crystal & symmetry & system & functional & remark & result & measured \\
\hline
TaF5 & I4/m & - & DFT-LDA & - & cell volume per atom 12.5 Å3/atom & TaF5 (C2/m): volume = 14.23 Å³/atom (diffraction) \\
stannite Cu2HgGeS4 & I-42m & +2% biaxial strain in the (001) plane, other dimensions held & GGA-PBEsol & - & energy relative to the unstrained structure 7.453 meV per atom; average in-plane stress (σ_xx + σ_yy)/2 (tensile > 0) 3.140 GPa & - \\
RuWO5 & Amm2, No. 38 & - & MACE-MPA-0 (machine-learned potential) & - & cell volume per atom 13.6 Å3/atom & - \\
SrCaPt3O8 & R3m, No. 160 & -2.4% uniaxial strain along [11-20] & PET-OMAD-S (machine-learned potential) & - & energy relative to the unstrained structure 3.444 meV per atom; uniaxial stress (tension positive) -3.339 GPa & - \\
jacutingaite (Pt2HgSe3) & - & - & r²SCAN & - & cell volume per atom 21.6 Å3/atom & Pt2HgSe3 (C2/m): volume = 23.82 Å³/atom (diffraction) \\
Hf2ZrC3 & I4/mmm, No. 139 & - & GGA-PBEsol & - & DOS near E_F (about ±0.2 eV) 0.140 states/eV per atom & - \\
ordered Ta0.5Nb0.5N & P4/mmm, No. 123 & - & GGA-PBEsol & - & DOS near E_F (about ±0.2 eV) 0.395 states/eV per atom; Fermi-surface average of v_F 8.756 10⁵ m/s & - \\
Mg2ZnO3 & Immm, No. 71 & - & GGA-PBE & - & calculated minimum direct band gap 3.601 eV & - \\
ordered Mg0.8Hg0.2Te & Imm2, No. 44 & - & DFT-LDA & doubtful: the cell isn't fully relaxed & ΔE_f -0.68 eV atom⁻¹ & - \\
CuPt-ordered In0.5Ga0.5As & R3m, No. 160 & +1.2% biaxial strain in the (0001) plane & PBE0 & doubtful: the run may have ended in a false, metastable or unconverged electronic or spin state & calculated band-gap energy 1.04 eV & In0.5Ga0.5As (alloy): band gap = 0.8 eV (polycrystal, 100 K, direct, n = 5e16 to 2.5e18 cm-3, photoconductivity) \\
ordered ZnSe0.8Te0.2 & I-4m2, No. 119 & -2% biaxial strain in the (100) plane & SevenNet-0 (machine-learned potential) & - & energy relative to the unstrained structure 5.791 meV per atom; average in-plane stress (σ_xx + σ_yy)/2 (tensile > 0) -1.888 GPa & - \\
Ta6WC7 & C2/m, No. 12 & - & GGA-PBEsol & - & cell volume per atom 10.8 Å3/atom & - \\
Si6GeSn5 & P3m1, No. 156 & -1% biaxial strain in the (0001) plane & GGA-PBEsol & - & calculated band-gap energy 0.00 eV & - \\
Al3PAsSb & P3m1, No. 156 & -2% uniaxial strain along [11-20] & GGA-PBEsol & - & calculated band-gap energy 0.27 eV & - \\
ordered Ge0.5Si0.5O2 & C222_1, No. 20 & - & r²SCAN & - & cell volume per atom 14.3 Å3/atom & - \\
PtNi3 & C2/m, No. 12 & - & GGA-PBE & - & cell volume per atom 12.2 Å3/atom & - \\
K2W3O9 & P-3m1, No. 164 & -0.5% uniaxial strain along [11-20] & GGA-PBE & - & DOS near E_F (about ±0.4 eV) 0.164 states/eV per atom & - \\
MnCo & R-3m & -1% uniaxial strain along [11-20] & GGA-PBE & - & cell volume per atom 10.5 Å3/atom & - \\
ordered MoS1.5Te0.5 & Imm2, No. 44 & -1.6% uniaxial strain along [100] & PBE+D3(BJ) & - & unit-cell edge length a 3.177 Å; unit cell dimension b 25.71 Å; unit-cell parameter c 5.571 Å; density ρ 6.066 g/cm³; nearest-neighbor distance averaged over all atoms 2.447 Å; min. S–1NN distance 2.382 Å & - \\
Fe2Ni & P-3m1, No. 164 & -3.6% biaxial strain in the (0001) plane & WC & - & DOS near E_F (about ±0.2 eV) 1.319 states/eV per atom; Fermi-surface average of v_F 2.698 10⁵ m/s; DOS spin polarization near E_F -39.74 %; largest on-site spin moment 2.400 μB & - \\
MoSiC2 & P3m1, No. 156 & -1.5% uniaxial strain along [0001] & GGA-PBEsol & without LO-TO splitting & highest Γ-point phonon frequency 783 cm^-1 & - \\
ordered Zr0.5Ti0.5N & P4/mmm, No. 123 & -2.4% biaxial strain in the (001) plane & GGA-PBE & - & cell volume per atom 10.6 Å3/atom & - \\
ScGaB2N4 & P-42m & - & GW (G0W0 from PBE) & - & calculated band-gap energy 3.44 eV & - \\
AuInS3 & C2/c, No. 15 & - & PET-MAD-S 1.6 (machine-learned potential) & - & ΔE_f -0.35 eV atom⁻¹ & - \\
CuBiOTe & P4/nmm & -0.5% biaxial strain in the (001) plane & MS2 & doubtful & DOS near E_F (about ±0.2 eV) 0.077 states/eV per atom & - \\
CSi3O8 & Cmmm, No. 65 & - & r²SCAN & - & hole conductivity effective mass (directional harmonic mean) 1.371 m₀ & - \\
MnZn & Pm-3m, No. 221 & on the lattice of AgZn & r²SCAN & - & DOS near E_F (about ±0.2 eV) 0.405 states/eV per atom; Fermi-surface average of v_F 7.888 10⁵ m/s; DOS spin polarization near E_F -33.17 %; largest on-site spin moment 3.944 μB & unstrained Mn0.50Zn0.50 (alloy, β1, CsCl type, Pm-3m): ordered moment = 3.4 μB (for Mn, canted, total Mn moment, neutron diffraction) \\
MnAs & P63/mmc & started as P63/mmc & GGA-PBEsol & - & ΔE_f -0.21 eV atom⁻¹ & formation enthalpy = -13.7 kcal/mol (298 K) \\
ordered Ge1.5Si1.5N4 & P-6, No. 174 & -1.6% biaxial strain in the (0001) plane & HSE06@PBE & - & calculated minimum direct band gap 5.000 eV & - \\
CoRu2NiSi4 & Pm & - & GGA-PBEsol & - & total magnetic moment per atom 0.02 μB per atom & - \\
ordered Na2MgSe0.5S1.5 & Amm2, No. 38 & - & r²SCAN & - & density ρ 2.065 g/cm³; nearest-neighbor distance averaged over all atoms 2.644 Å & - \\
NiAsS3 & - & atomically thin sheet & revPBE & - & ionization potential (IP) 5.10 eV & - \\